[GGA-PBEsol] YScAlN3 (P3m1), point defect V(Y)⁰ (site 2 of 2), supercell of 48 atoms: computed max. energy gap near E_F = 0.411 eV, computed energy of the lowest unoccupied state relative to the highest occupied state = 0.000 eV
[HISS] open-framework Si (Si24) (Cmcm), point defect W(Si) (site 2 of 3), 1/36 substitution: computed max. energy gap near E_F = 1.258 eV, computed energy of the lowest unoccupied state relative to the highest occupied state = 1.258 eV, total spin magnetic moment of the cell = 2 μB, maximum local spin moment = 1.341 μB; vs experiment: undoped Si (open-framework Si24, Cmcm): band gap 1.3 eV (quasidirect)
[HISS] huanzalaite (MgWO4): computed max. energy gap near E_F = 5.822 eV, computed energy of the lowest unoccupied state relative to the highest occupied state = 5.822 eV; vs experiment: band gap 4.06 eV (wolframite, monoclinic)
[r2SCAN meta-GGA] KAgF4 (I4/mcm), point defect O(F), 3.12% O-doped: computed max. energy gap near E_F = 1.348 eV, computed energy of the lowest unoccupied state relative to the highest occupied state = 1.348 eV
[HISS] LaVO4 (P21/c), Sc substituting for La, 1 in 4: computed max. energy gap near E_F = 5.463 eV, computed energy of the lowest unoccupied state relative to the highest occupied state = 5.463 eV; vs experiment: undoped LaVO4 (monoclinic monazite, P21/c): band gap 3.5 eV (powder)
[HSE06 hybrid DFT] ordered Cs0.5Rb0.5InO (Cm): computed max. energy gap near E_F = 1.314 eV, computed energy of the lowest unoccupied state relative to the highest occupied state = 1.314 eV
[r2SCAN meta-GGA] NiCr2TiO6 (R3): computed max. energy gap near E_F = 1.895 eV, computed energy of the lowest unoccupied state relative to the highest occupied state = 1.895 eV
[GGA-PBEsol] Lu2Te3 (R-3), neutral Cu interstitial, 30-atom cell: computed max. energy gap near E_F = 0.485 eV, computed energy of the lowest unoccupied state relative to the highest occupied state = 0.000 eV
[r2SCAN+rVV10] ordered W0.5Mo0.5S0.5Se1.5 (Pmm2): computed max. energy gap near E_F = 1.033 eV, computed energy of the lowest unoccupied state relative to the highest occupied state = 1.033 eV
[r2SCAN+D3(BJ)] AcBr2I (Cmcm): computed max. energy gap near E_F = 3.333 eV, computed energy of the lowest unoccupied state relative to the highest occupied state = 3.333 eV
[DD-RSH-CAM] zircon-type LuVO4 (I41/amd): computed max. energy gap near E_F = 6.056 eV, computed energy of the lowest unoccupied state relative to the highest occupied state = 6.056 eV; vs experiment: band gap 3.8 eV (single crystal)
[DFT-LDA] Cu2AlBS4 (I-4), point defect Zn(Al), 1/4 substitution: computed max. energy gap near E_F = 1.916 eV, computed energy of the lowest unoccupied state relative to the highest occupied state = 0.000 eV
[HSE06 hybrid DFT] Ga7BAs4Sb4 (Amm2), point defect Se(As) (site 1 of 3), 1/8 substitution: computed max. energy gap near E_F = 0.578 eV, computed energy of the lowest unoccupied state relative to the highest occupied state = 0.000 eV
[GGA-PBEsol] inverse perovskite Sr3GeO (Pnma), point defect Se(Ge), 1/8 substitution: computed max. energy gap near E_F = 0.335 eV, computed energy of the lowest unoccupied state relative to the highest occupied state = 0.000 eV
[DFT-LDA] rhombohedral KNbO3 (R3m): computed max. energy gap near E_F = 2.276 eV, computed energy of the lowest unoccupied state relative to the highest occupied state = 2.276 eV
[HSE06 hybrid DFT] ordered Mg0.25Cd0.5Hg0.25Te (P3m1), point defect V(Mg)⁰, supercell of 32 atoms (remark: doubtful: the moment doesn't fit the electron count, so bands are partly filled on this k-mesh): computed max. energy gap near E_F = 0.980 eV, computed energy of the lowest unoccupied state relative to the highest occupied state = 0.000 eV, total spin magnetic moment of the cell = 1 μB, maximum local spin moment = 0.185 μB
[HSE06 hybrid DFT] Zn3InAlSe6 (R3), point defect V(Zn)⁰, supercell of 33 atoms: computed max. energy gap near E_F = 1.912 eV, computed energy of the lowest unoccupied state relative to the highest occupied state = 1.912 eV
[r2SCAN meta-GGA] Ba2Bi2Se5 (P-3m1), point defect V(Se)⁰ (next to 3 Bi), supercell of 36 atoms: computed max. energy gap near E_F = 0.473 eV, computed energy of the lowest unoccupied state relative to the highest occupied state = 0.473 eV
[HSE06 hybrid DFT] ordered WSe1.5Te0.5 (P3m1): computed max. energy gap near E_F = 1.051 eV, computed energy of the lowest unoccupied state relative to the highest occupied state = 1.051 eV
[HSEsol] ordered GaAs0.25Sb0.75 (Cm), point defect Al(Ga) (site 2 of 6), 3.12% Al-doped: computed max. energy gap near E_F = 0.880 eV, computed energy of the lowest unoccupied state relative to the highest occupied state = 0.880 eV; vs experiment: undoped GaAs0.25Sb0.75 (alloy, F-43m): band gap 0.68 eV (polycrystal, 300 K, optical)
[HSE06+D3(BJ)] ZrSe2 (P63mc), S substituting for Se (site 2 of 2), 1 in 16: computed max. energy gap near E_F = 0.789 eV, computed energy of the lowest unoccupied state relative to the highest occupied state = 0.789 eV; vs experiment: undoped ZrSe2 (P-3m1): band gap 1.12 eV (single crystal, optical absorption)
[GGA-PBEsol] hexagonal Gd2O3 (P-3m1): computed max. energy gap near E_F = 2.977 eV, computed energy of the lowest unoccupied state relative to the highest occupied state = 2.977 eV; vs experiment: Gd2O3 (Ia-3): band gap 5.3 eV (approximate)
[r2SCANh] wurtzite MgTe, point defect Co(Mg), 1/24 substitution: computed max. energy gap near E_F = 2.712 eV, computed energy of the lowest unoccupied state relative to the highest occupied state = 2.712 eV, total spin magnetic moment of the cell = 3 μB, maximum local spin moment = 2.568 μB; vs experiment: undoped MgTe (β, wurtzite, P63mc): band gap 3.49 eV (direct)
[PBEsol+D3] Al6P4AsSb (Pm), Te substituting for P (site 4 of 4), 1 in 16: computed max. energy gap near E_F = 0.463 eV, computed energy of the lowest unoccupied state relative to the highest occupied state = 0.000 eV
[SCAN] ordered Mg2Sn0.5Si0.5O4 (C2/m), point defect V(O)⁰ (next to 3 Mg and 1 Sn), supercell of 28 atoms: computed max. energy gap near E_F = 3.133 eV, computed energy of the lowest unoccupied state relative to the highest occupied state = 3.133 eV
[GW (G0W0@PBEsol)] tetragonal YNbO4: computed max. energy gap near E_F = 5.700 eV, computed energy of the lowest unoccupied state relative to the highest occupied state = 5.700 eV; vs experiment: YNbO4 (C2/c): optical gap 4.4 eV (at an unstated temperature, from Tauc plots of transmittance, on a single crystal)
[HSE06 hybrid DFT] H2MoO3Cl2 (Pmn21): computed max. energy gap near E_F = 3.390 eV, computed energy of the lowest unoccupied state relative to the highest occupied state = 3.390 eV
[HSE06 hybrid DFT] Rb2HgO2 (I4/mmm) (remark: doubtful: the k-points may have missed a band edge, or a crossing of bands): computed max. energy gap near E_F = 3.641 eV, computed energy of the lowest unoccupied state relative to the highest occupied state = 3.641 eV
[HSE06 hybrid DFT] Mg2TeO5 (C2/c): computed max. energy gap near E_F = 4.535 eV, computed energy of the lowest unoccupied state relative to the highest occupied state = 4.535 eV
[M05-2X] HCoOCl (P63mc), point defect Fe(Co), 12.5% Fe-doped (remark: doubtful: the cells may be in different spin or electronic states, so their differences needn't come from the stated change): computed max. energy gap near E_F = 7.773 eV, computed energy of the lowest unoccupied state relative to the highest occupied state = 7.773 eV
[GGA-PBEsol] Cd5ZnSe5Te (P1): computed max. energy gap near E_F = 0.548 eV, computed energy of the lowest unoccupied state relative to the highest occupied state = 0.548 eV
[GGA-PBEsol] MgCd4SeTe4 (Cm), S substituting for Te (site 3 of 4), 1 in 12: computed max. energy gap near E_F = 0.465 eV, computed energy of the lowest unoccupied state relative to the highest occupied state = 0.465 eV